DFT results

formula; space group; case; method; remark; result; measured
calcium indate; #227; -; r²SCAN+rVV10; -; bulk modulus 140 GPa; -
Cu2MnSnTe4; #121; -; r²SCAN; -; magnetic moment 0.0 μB/atom; -
CsTaSe3; #194; -; HSE; -; formation energy -1.1 eV/atom; -
RbMnCoAs2; #123; -; r²SCAN; -; magnetic moment 0.0 μB/atom; -
CsAuCl3; #86; -; HSE; -; calculated least direct gap 2.41 eV; -
CaMg3Zn2P4; #164; -; r²SCAN; -; calculated least direct gap 2.12 eV; -
Cs2AgBi; #63; -; HSE; -; calculated band gap 1.5 eV; -
CaRh2As2; I4/mmm; no spin; r²SCAN; -; "density 7.35 g/cm³; cohesive energy 4.58 eV/atom; states at Fermi level 0.62 per eV per atom"; -
Co3ZnC; Pm-3m; -; r²SCAN; -; "density 8.17 g/cm³; states at Fermi level 0.429 per eV per atom"; -
ThSeS; P-62m; -; r²SCAN+rVV10; the crystal is unstable; energy to give off solid Se 2.55 eV per Se atom; -
tellurium dioxide; #92; -; HSE; -; calculated band gap 4.6 eV; band gap 3.58 eV (powder, 295 K, diffuse reflectance)
Li2Ca2Cu3As3; #194; -; r²SCAN+rVV10; -; volume 17 Å³/atom; -